crystal & symmetry & theory & remark & Wiedemann–Franz electronic thermal conductivity at room temperature [W/mK] & B/G & v_l [km/s] & shear sound velocity [km/s] & average sound velocity [km/s] & Debye temperature T_D [K] & theoretical minimum κ_L [W/mK] & measured \\
\hline
DyMg & Pm-3m & r2SCAN & metallic, and in good metals electrons carry most of the heat & 17 & 1.95 & 3.53 & 1.95 & 2.17 & 215 & 0.46 & - \\
CoZnSb & F-43m & r2SCAN & metallic, and in good metals electrons carry most of the heat & 55 & 2.77 & 4.68 & 2.31 & 2.59 & 303 & 0.79 & - \\
hcp Al & P63/mmc & r2SCAN & metallic, and in good metals electrons carry most of the heat & 300 & 3.08 & 6.75 & 3.21 & 3.61 & 427 & 1.2 & Al (Fm-3m): longitudinal speed of sound 6300 m/s (mean value), transverse speed of sound 3.1 km/s (torsion wave in bar), mean speed of sound 3.42 km/s (Debye average of CRC Handbook measured speeds), Debye temperature 395 K (approximate value) \\
Ag6InSn & P-6m2 & r2SCAN & metallic, and in good metals electrons carry most of the heat & 83 & 3.26 & 3.59 & 1.68 & 1.89 & 212 & 0.55 & - \\